DFT results

Calculations on Sr2CrSbO6 (C2/m) (spins 120° spiral) with DFT-HSE06 yield a largest local spin magnetic moment μ_spin of 2.818 μB and a total energy with respect to the solution started from parallel spins of 1.461 meV per Cr atom. As measured, Sr2CrSbO6 (P-1) has an ordered moment of 2.368 μB (for Cr, 2 K, neutron powder diffraction).

Calculations on BaSrCo4O8 (P-3) with DFT-HSE06 yield a largest local spin magnetic moment μ_spin of 3.061 μB.

Calculations on Cu2GaVS4 (I-4) with revTPSS yield a largest local spin magnetic moment μ_spin of 1.800 μB.

With DFT-PBEsol, we obtain for WUB4 (Cmmm) (+1% biaxial strain in the (001) plane) (remark: doubtful) a largest local spin magnetic moment μ_spin of 0.571 μB.

With DFT-HSE06, we obtain for rutile VO2 (+2.4% uniaxial strain along [110], other dimensions held) a largest local spin magnetic moment μ_spin of 1.031 μB.

With DFT-HSE06, we obtain for CuGaInO4 (R3m) a largest local spin magnetic moment μ_spin of 0.784 μB.

With AM05, we obtain for MoCdF6 (R-3) a largest local spin magnetic moment μ_spin of 1.678 μB.

Calculations on MnCs2F6 (P-3m1) with DFT-r2SCAN yield a largest local spin magnetic moment μ_spin of 2.781 μB.

With DFT-HSE06, we obtain for MnLiAsO (Pmma) a largest local spin magnetic moment μ_spin of 3.362 μB.

Calculations on La2NiO4 (I4/mmm) with PBEsol+U yield a largest local spin magnetic moment μ_spin of 1.689 μB. Measurements on La2NiO4 (P42/ncm) find an ordered moment of 1.7 μB (for Ni, roughly).

With HSEsol, we obtain for Pr2O2Se (P-3m1) a largest local spin magnetic moment μ_spin of 1.900 μB.

With DFT-HSE06, we obtain for a two-dimensional crystal of VOCl (+2.4% biaxial strain in its plane) a largest local spin magnetic moment μ_spin of 1.874 μB.

With HSE03, we obtain for Zr2HfMn2S8 (C2/m) a largest local spin magnetic moment μ_spin of 4.392 μB.

With mTASK, we obtain for MnSe (P-3m1) (+2% biaxial strain in the (0001) plane) a largest local spin magnetic moment μ_spin of 4.556 μB.

With MVS, we obtain for CrGd2O6 (I-42m) (on the lattice of Gd2MoO6) a largest local spin magnetic moment μ_spin of 6.754 μB.

Calculations on Cr2S2ClI (Pmm2) with vdW-DF-C09 yield a largest local spin magnetic moment μ_spin of 2.886 μB.

With SCAN, we obtain for Mn2BaAs2 (I4/mmm) a largest local spin magnetic moment μ_spin of 3.673 μB. As measured, it has an ordered moment of 3.88 μB (tetragonal ThCr2Si2-type, for Mn, 10 K, neutron powder diffraction).

Calculations on V2Cr2SrO8 (P1) with PBE+U yield a largest local spin magnetic moment μ_spin of 3.020 μB.

Calculations on SnV2O6 (P-31m) (spins alternating (11-20) planes) with DFT-HSE06 yield a largest local spin magnetic moment μ_spin of 0.000 μB.

Calculations on RbCrS2 (C2/c) with DFT-HSE06 (remark: doubtful: it relaxed to a cell whose proportions differ from the given one's by over 8%) yield a largest local spin magnetic moment μ_spin of 2.781 μB.

With Hartree-Fock, we obtain for AlCrF6 (Fm-3m) (on the lattice of MoAlF6) a largest local spin magnetic moment μ_spin of 2.923 μB.

With DFT (LDA), we obtain for MnCuO2 (P-1) (-1% biaxial strain in the (001) plane) a largest local spin magnetic moment μ_spin of 3.739 μB. In the lab, unstrained MnCuO2 (triclinic, magnetically ordered, P-1) shows an ordered moment of 3.05 μB (powder, for Mn, earlier neutron diffraction).

Calculations on V2MnBaK2O8 (P-3m1) (-2% biaxial strain in the (11-20) plane) with DFT-HSE06 yield a largest local spin magnetic moment μ_spin of 4.529 μB.

Calculations on MgCrF5 (C2/c) (spins 90° spiral) with DFT (LDA) yield a largest local spin magnetic moment μ_spin of 2.662 μB and a total energy with respect to the solution started from parallel spins of 1.926 meV per Cr atom.